{"formula": "orthorhombic BaCaHf2O6", "sg": "Amm2", "xc": "revPBE", "V/N [Å³/atom]": 14.6}
{"formula": "tetragonal LaAlO3", "sg": "I4/mcm", "xc": "DFT-PBE", "V/N [Å³/atom]": 11.2, "experimental value": "LaAlO3 (Pm-3m): volume 11.11 Å³/atom (diffraction)"}
{"formula": "2H-CaGe2", "xc": "MACE-MPA-0 (machine-learned potential)", "V/N [Å³/atom]": 23.7}
{"formula": "rhombohedral Na3H6NbO7", "sg": "R3", "xc": "MACE-MPA-0 (machine-learned potential)", "V/N [Å³/atom]": 10.5}
{"formula": "simple cubic Sn", "xc": "MS2", "V/N [Å³/atom]": 27.7, "experimental value": "Sn (I41/amd): volume 27.06 Å³/atom (298 K, diffraction)"}
{"formula": "rhombohedral PtNi3Si4", "sg": "R3", "case": "-4.5% biaxial strain in the (0001) plane", "xc": "DFT-PBEsol", "V/N [Å³/atom]": 11.7}
{"formula": "orthorhombic GeSc2SeTe3", "sg": "Imm2", "xc": "PET-MAD-S 1.6 (machine-learned potential)", "V/N [Å³/atom]": 28.6}
{"formula": "trigonal Nb4CN3", "sg": "P3m1", "case": "P3m1 order with 12% unlike pairs", "xc": "DFT-r2SCAN", "V/N [Å³/atom]": 11.1}
{"formula": "V2RuFe", "sg": "P4/mmm", "xc": "RPBE", "V/N [Å³/atom]": 13.3}
{"formula": "Te-I", "case": "-0.5% biaxial strain in the (0001) plane", "xc": "DFT-r2SCAN", "V/N [Å³/atom]": 35.8, "experimental value": "unstrained Te (P3121): volume 33.99 Å³/atom (diffraction)"}
{"formula": "RbAg4In6", "sg": "P-6m2", "xc": "DFT-PBEsol", "V/N [Å³/atom]": 23.3}
{"formula": "cubic perovskite PbSnO3", "sg": "Pm-3m", "xc": "DFT (LDA)", "V/N [Å³/atom]": 13.0, "experimental value": "PbSnO3 (Fd-3m): volume 15.39 Å³/atom (diffraction)"}
{"formula": "rock-salt LaN", "xc": "PET-OMat-S (machine-learned potential)", "V/N [Å³/atom]": 18.7, "experimental value": "volume 18.50 Å³/atom (diffraction)"}
{"formula": "orthorhombic SiS2", "sg": "Ibam", "case": "at 2 GPa", "xc": "PET-OMAD-S+D3(BJ) (machine-learned potential)", "V/N [Å³/atom]": 20.3, "experimental value": "SiS2 (Ibam) at ambient pressure: volume 24.96 Å³/atom (diffraction)"}
{"formula": "monoclinic Ge3Zn5O8", "sg": "Pm", "xc": "MACE-MPA-0+D3(BJ) (machine-learned potential)", "V/N [Å³/atom]": 13.7}
{"formula": "TlGaS2", "sg": "P3m1", "xc": "MACE-MPA-0+D3(BJ) (machine-learned potential)", "V/N [Å³/atom]": 24.7}
{"formula": "orthorhombic BaAg2TiSe4", "sg": "I222", "case": "-1% biaxial strain in the (001) plane", "xc": "DFT-PBEsol", "V/N [Å³/atom]": 25.7}
{"formula": "orthorhombic W5HfSi9", "sg": "Fmm2", "xc": "DFT-PBE", "V/N [Å³/atom]": 14.4}
{"formula": "ZrOS", "sg": "P213", "xc": "CHGNet 0.3.0 (machine-learned potential)", "V/N [Å³/atom]": 16.1, "experimental value": "volume 15.40 Å³/atom (diffraction)"}
{"formula": "orthorhombic RbAgNiF5", "sg": "Imma", "xc": "PBE+U", "V/N [Å³/atom]": 16.6}
{"formula": "TiNbO4", "sg": "P-4m2", "xc": "MACE-MPA-0 (machine-learned potential)", "V/N [Å³/atom]": 10.8}
{"formula": "hexagonal CdS", "sg": "P63/mmc", "case": "+3% biaxial strain in the (11-20) plane", "xc": "DFT-PBE", "V/N [Å³/atom]": 21.7, "experimental value": "unstrained CdS (F-43m): volume 24.81 Å³/atom (diffraction)"}
{"formula": "HfGeO4", "sg": "P-4m2", "case": "at 5 GPa", "xc": "SevenNet-0 (machine-learned potential)", "V/N [Å³/atom]": 10.5, "experimental value": "HfGeO4 (I41/a) at ambient pressure: volume 10.34 Å³/atom (diffraction)"}
{"formula": "tetragonal Si5C3Ge2", "sg": "I-4m2", "xc": "DFT-PBE", "V/N [Å³/atom]": 14.2}
{"formula": "orthorhombic Cu2CdSnTe2S2", "sg": "Fmm2", "xc": "AM05", "V/N [Å³/atom]": 25.1}
{"formula": "monoclinic Li5TaO5", "sg": "C2/m", "case": "+0.8% uniaxial strain along [100]", "xc": "rSCAN", "V/N [Å³/atom]": 9.7}
{"formula": "orthorhombic SnGeO4", "sg": "Cmmm", "case": "+1.2% uniaxial strain along [010]", "xc": "rigid-ion Morse (force field)", "V/N [Å³/atom]": 10.7}
{"formula": "tetragonal CuGeSeTe", "sg": "P4/mmm", "xc": "DFT-r2SCAN", "V/N [Å³/atom]": 21.2}
{"formula": "hexagonal InPS2", "sg": "P-6m2", "xc": "DFT-PBEsol", "V/N [Å³/atom]": 19.6}
{"formula": "rhombohedral TbNi12B6", "sg": "R-3m", "xc": "DFT-PBE", "V/N [Å³/atom]": 10.1, "experimental value": "TbNi12B6 (Cmc21): volume 10.18 Å³/atom (diffraction)"}
{"formula": "orthorhombic PtAgCuTa", "sg": "Pmmm", "xc": "WC", "V/N [Å³/atom]": 15.6}
{"formula": "cubic Ge5C3", "sg": "P-43m", "xc": "BLYP", "V/N [Å³/atom]": 15.9}